We ran DFT-PBE on ZnMgO₂ (R-3m) and found that its theoretical direct gap Eg,dir is 2.993 eV. When ZnMgO2 (alloy, P63mc) is measured, the band gap is 4.5 eV (film).